Computed values

Compound	Space group	System	Functional	Result	expt.
B2 NiMn	Pm-3m	-	DFT (PBE)	lattice constant a 2.918 Å; density 7.593 g/cm³; mean distance to the nearest neighbour 2.527 Å; shortest distance between two atoms 2.527 Å	a = 2.97 Å (β, cubic, powder, precipitate isolated from aged Fe-Ni-Mn martensite, X-ray diffraction)
AlGaO3	R3c, no. 161	Ge_Al, substitution level 1/8	DFT (PBEsol)	lattice constant a 4.928 Å; lattice constant c 13.28 Å; mean distance from the doped site to its 6 nearest neighbours 2.023 Å; change in volume per atom 2.198 %	-
SiSn	P-6m2, no. 187	-	r2SCAN meta-GGA	lattice constant a 4.232 Å; lattice constant c 6.994 Å	-
B20 cobalt monogermanide	P213, no. 198	As_Ge, substitution level 1/16	DFT (PBE)	lattice constant a 4.640 Å; mean distance from the doped site to its 13 nearest neighbours 2.671 Å; change in volume per atom 0.254 %	-
elemental silicon	-	Ga_Si, substitution level 1/32	DFT (PBE)	lattice constant a 5.486 Å; change in volume per atom 0.590 %	-
WZr4C5	R-3m, no. 166	-	r2SCAN meta-GGA	lattice constant a 3.275 Å; lattice constant c 40.17 Å	-
15R-carborundum	R3m, no. 160	P_Si (site 3 of 5), substitution level 1/20	DFT (PBE)	lattice constant a 3.092 Å; lattice constant c 37.85 Å; mean distance from the doped site to its 4 nearest neighbours 1.844 Å; change in volume per atom -0.510 %	-
Ga3InSe2S2	P3m1, no. 156	Pb_In, substitution level 1/4	PBE+D3(BJ)	lattice constant a 3.768 Å; lattice constant c 15.97 Å; mean distance from the doped site to its 4 nearest neighbours 2.704 Å; change in volume per atom 1.337 %	-
demicheleite-(Cl) (bismuth thiochloride)	Pnma, no. 62	-	r2SCAN+D3(BJ)	lattice constant a 7.808 Å; lattice constant b 3.989 Å; lattice constant c 9.919 Å	a = 7.751, b = 3.995, c = 9.992 Å (diffraction, on the paper's own axes)
CdPb4Te5	I4/m, no. 87	I_Te (next to 2 Cd and 4 Pb), substitution level 1/20	r2SCAN meta-GGA	lattice constant a 10.17 Å; lattice constant c 6.526 Å; mean distance from the doped site to its 6 nearest neighbours 3.397 Å; change in volume per atom 0.630 %	-
Al2CoIr	P4/mmm, no. 123	-	DFT (PBEsol)	lattice constant a 2.921 Å; lattice constant c 5.796 Å	-
alpha-KH2N	-	-	DFT (PBE)	lattice constant a 4.645 Å; lattice constant b 3.817 Å; lattice constant c 6.343 Å; density 1.639 g/cm³; mean distance to the nearest neighbour 1.473 Å; β of the conventional cell 96.74 °	a = 4.586, b = 3.904, c = 6.223 Å (on the paper's own axes), density 1.65 g/cm³